Calculated properties

When In<sub>3</sub>AlSbP<sub>2</sub>As [Ima2] is calculated with HSE, the volume per atom is 27.1 Å3/atom.
We ran MACE-MPA-0 (machine-learned potential) on Ti4PtNiAl6 [Imm2] and found that its G<sub>VRH</sub> is 67.15 GPa, its E<sub>Hill</sub> is 173.5 GPa, its polycrystalline Poisson's ratio ν (Hill average) is 0.292, its longitudinal wave velocity of the polycrystalline aggregate is 6.432 km/s, its polycrystalline shear wave velocity is 3.486 km/s and its Debye temperature from elastic wave velocities is 467.5 K.
We ran GGA-PBEsol on LaSn2BiO6 [R-3] (+0.5% uniaxial strain along [11-20]) and found that its volume per atom is 16.4 Å3/atom.
When BeZnSe<sub>2</sub> [Cm] (+1.6% strain along [010], no Poisson relaxation) is calculated with HSE, the average nearest-neighbour interatomic distance is 2.298 Å, the smallest first-neighbour distance of beryllium is 2.224 Å and the longest Be–neighbour distance in the first coordination sphere is 2.303 Å.
We ran DFT-LDA on Cs<sub>2</sub>CdSi [Cmcm] (lattice parameters set to Cs<sub>2</sub>ZnSi values) (remark: doubtful: the gap is so narrow that the bands may be crossed or inverted) and found that its calculated bandgap is 0.13 eV.
We ran PET-OMat-S (machine-learned potential) on NpNi2 [Fd-3m] and found that its volume per atom is 14.4 Å3/atom. In the lab, it shows a volume of 14.90 Å³/atom (diffraction).
When NaBa2O6At [Fm-3m] (-2.4% uniaxial strain along [001]) is calculated with HSE, the calculated minimum vertical band gap is 2.910 eV, the E<sub>strained</sub> − E<sub>unstrained</sub> is 3.970 meV per atom and the longitudinal stress in uniaxial tension (+) or compression (−) is -3.428 GPa.
We ran HSE on PdAl3Bi3 [I4mm] (on the lattice of PdIn3Bi3) and found that its calculated bandgap is 0.00 eV.
We ran r2SCAN+D3(BJ) on C<sub>26</sub>H<sub>16</sub>O<sub>2</sub> [P2<sub>1</sub>/c] and found that its calculated minimum vertical band gap is 1.985 eV.
We ran GGA-PBEsol on Zn<sub>2</sub>Si<sub>2</sub>Bi<sub>3</sub>Sb [C2] and found that its density is 6.614 g/cm3, its average nearest-neighbour interatomic distance is 2.639 Å, its lattice constant a is 13.67 Å, its lattice parameter b is 6.221 Å, its lattice constant c is 6.177 Å and its β (conventional cell) is 116.5 degrees.
We ran HSE on MgMnCl<sub>4</sub> [P2/m] and found that its net magnetization is 0.83 Bohr magnetons per atom.
We ran GGA-PBEsol on KPtO6I [P312] and found that its frequency of the lowest Γ-point optical mode (negative values denote imaginary frequencies) is 103.8 cm⁻¹, its ε<sub>∞</sub> (isotropic average) is 4.252, its isotropically averaged refractive index n(λ → ∞) is 2.062 and its signed birefringence (n<sub>ε</sub> − n<sub>ω</sub>) is -0.672.
When Ac<sub>2</sub>SeTeBr<sub>2</sub> [P-3m1] is calculated with HSE, the calculated bandgap is 1.29 eV.
We ran HSE on ScAgCu2F8 [I-4] (+2.4% biaxial strain in the (001) plane) and found that its lattice strain perpendicular to the (001) planes is -3.579 %.
When Ba2LaSbO6 [R-3] (-0.5% biaxial strain in the (0001) plane) is calculated with PET-OMat-S (machine-learned potential), the E<sub>strained</sub> − E<sub>unstrained</sub> is 0.474 meV per atom and the average in-plane stress (tensile positive) is -0.921 GPa.
We ran r²SCAN on Ti<sub>2</sub>CrPt [Ama2] (remark: not the ground state; doubtful) and found that its formation enthalpy is -0.55 eV per atom.
We ran r²SCAN on Hg<sub>2</sub>Mg<sub>5</sub>S<sub>7</sub> [I-4m2] (remark: without LO-TO splitting) and found that its highest phonon wavenumber at q = 0 (without LO–TO splitting) is 407 cm⁻¹.
When CuS (copper monosulfide) [P6<sub>3</sub>/mmc] is calculated with GGA-PBEsol, the formation enthalpy is -0.12 eV per atom. In experiments on CuS (hexagonal, P63/mmc), the formation enthalpy is -53 kJ/mol, or -0.275 eV/atom.
We ran HSE on Au2AgSb [P4/mmm] and found that its compression modulus is 104 GPa.
We ran r2SCAN+D3(BJ) on C4H10 [P21/c] (-2.4% biaxial strain in the (001) plane) and found that its E<sub>strained</sub> − E<sub>unstrained</sub> is 0.600 meV per atom and its average in-plane stress (tensile positive) is -0.583 GPa.
We ran r²SCAN on spinel CdAl2O4 [Fd-3m] (at 4 GPa) and found that its G<sub>VRH</sub> is 72.08 GPa, its E<sub>Hill</sub> is 194.4 GPa, its elastic stiffness coefficient c<sub>11</sub> is 267.1 GPa, its elastic stiffness coefficient c<sub>12</sub> is 187.5 GPa and its elastic stiffness coefficient c<sub>44</sub> is 107.2 GPa.
When KGaGeO4 [I-4] (-3% uniaxial strain along [110], other dimensions held) is calculated with HSE, the calculated bandgap is 3.93 eV.
When MgMn<sub>3</sub>SSe<sub>3</sub> [P3m1] is calculated with GGA-PBEsol, the G<sub>VRH</sub> is 12.55 GPa, the E<sub>Hill</sub> is 34.91 GPa, the elastic stiffness coefficient c<sub>11</sub> is 71.61 GPa, the elastic stiffness coefficient c<sub>12</sub> is 46.58 GPa, the elastic stiffness coefficient c<sub>13</sub> is 42.38 GPa and the elastic stiffness coefficient c<sub>33</sub> is 72.72 GPa.
When FeRuNaP2 [F222] (atomic ordering with I-4m2 symmetry) is calculated with PBEsol+DMFT, the highest long-lived on-site d-electron moment in the paramagnetic (PM) phase is 0.391 μB, the max. instantaneous d moment is 1.743 μB and the m*/m<sub>band</sub> is 1.365.
When RbKNaSb [P63mc] is calculated with PET-MAD-S 1.6+D3(BJ) (machine-learned potential), the formation enthalpy is -0.59 eV per atom.
We ran HSE06+D3 on urea phase I (CH<sub>4</sub>N<sub>2</sub>O) (at 4 gigapascals) and found that its electron effective mass m* is 0.78 m₀.
We ran GGA-PBEsol on Ta<sub>5</sub>Mn<sub>4</sub>Fe [P4/mmm] (at 16 gigapascals) and found that its net magnetization is 0.06 Bohr magnetons per atom.
We ran MGGAC on Al<sub>2</sub>SSe<sub>2</sub> [I4<sub>1</sub>md] and found that its electron effective mass m* is 0.43 m₀.
When Cd<sub>4</sub>Mg<sub>4</sub>Se<sub>7</sub>Te [Pmm2] is calculated with DFT-LDA, the calculated minimum vertical band gap is 1.137 eV.
When MnNiSi [P6<sub>3</sub>/mmc] is calculated with HSE, the density of states within about 0.2 eV of the Fermi energy is 0.262 states/eV per atom, the spin polarization near E<sub>F</sub> is -15.38 % and the largest local spin magnetic moment μ<sub>spin</sub> is 4.043 μB.
We ran r²SCAN on Hf<sub>2</sub>IrPtCu<sub>2</sub>Al<sub>2</sub> [P-4m2] (lattice parameters set to Ti<sub>2</sub>IrPtCu<sub>2</sub>Al<sub>2</sub> values) and found that its average nearest-neighbour interatomic distance is 2.631 Å and its mean bond length between the Hf site and its 8 nearest neighbours is 2.637 Å.
When Ag4B4TeSSe6 [P1] is calculated with HSE, the calculated bandgap is 2.34 eV.